compound & space group & case & theory & remark & result & experimental value \\
\hline
Si2GeO6 & C222 & - & GGA-PBEsol & doubtful & shortest distance from Ge to its first shell of neighbours 1.749 Å; longest distance from Ge to its first shell of neighbours 1.749 Å & - \\
Eu$_2$Bi$_2$O$_5$ & #14 & - & PBE+U & - & net magnetic moment 1.56 μB/atom & - \\
HfPd2Te4Se2 & P3m1 & +1.6% biaxial strain in the (0001) plane & vdW-DF-cx & - & density of states within about 0.2 eV of the Fermi level 0.486 states/eV per atom & - \\
Y2TiSiO7 & Cm & - & BLYP+U & doubtful & hole mass (harmonic mean over directions) 3.957 m_e & - \\
RbCrNb$_2$O$_7$ & #26 & - & PBE+U & - & net magnetic moment 0.27 μB/atom & - \\
sodium yttrium fluoride (NaYF$_4$) & #166 & - & GGA-PBEsol & - & volume 13.7 Å³/atom & - \\
HfZr3O8 & Amm2 & - & SevenNet-0 (machine-learned potential) & - & volume 11.6 Å³/atom & - \\
ordered W$_{0.75}$Mo$_{0.25}$Se$_{0.5}$Te$_{1.5}$ & #6 & (001)-plane biaxial strain: -4.5% & rev-vdW-DF2 & - & volume 23.3 Å³/atom & - \\
LaFeS$_3$ & #160 & - & DFT-LDA & - & density of states within about 0.4 eV of the Fermi level 0.669 states/eV per atom; largest spin moment on one atom 2.526 μB & - \\
ordered Ta$_{0.5}$Nb$_{0.5}$C & #12 & - & DFT-LDA & - & density of states within about 0.2 eV of the Fermi level 0.343 states/eV per atom & - \\
SnGe$_3$Si$_8$ & #156 & - & GGA-PBE & doubtful: it includes the strain energy of another functional's geometry & formation energy 0.09 eV/atom & - \\
2H-molybdenum ditelluride & #194 & [11$\bar{2}$0] axis strained uniaxially by +1% & vdW-DF-cx & - & calculated band gap 0.69 eV & unstrained MoTe2 (2H, P63/mmc): band gap = 0.88 eV (300 K, infrared measurement at ambient conditions) \\
ordered Hf$_{0.25}$Zr$_{0.25}$Ti$_{0.5}$GeSi & #21 & [010] axis strained uniaxially by -0.75% & DFT-LDA & - & calculated band gap 0.00 eV & - \\
Pb$_2$HgSn$_2$Te$_5$ & #99 & (001)-plane biaxial strain: -1% & r²SCAN & doubtful: the k-mesh, or the interpolation on it, may be too coarse & lattice constant a 4.404 Å & - \\
ordered GaSb$_{0.75}$P$_{0.25}$ & #215 & - & GGA-PBE & - & density of states within about 0.2 eV of the Fermi level 0.020 states/eV per atom & - \\
cubic zinc sulphide & - & [001] axis strained uniaxially by +1.6% & GGA-PBE & - & density 3.992 g/cm³; mean distance to the nearest neighbour 2.361 Å; shortest distance from S to its first shell of neighbours 2.361 Å; longest distance from S to its first shell of neighbours 2.361 Å; mean transverse strain -0.580 % & unstrained ZnS (β, F-43m): density = 4.09 g/cm³ (300 K) \\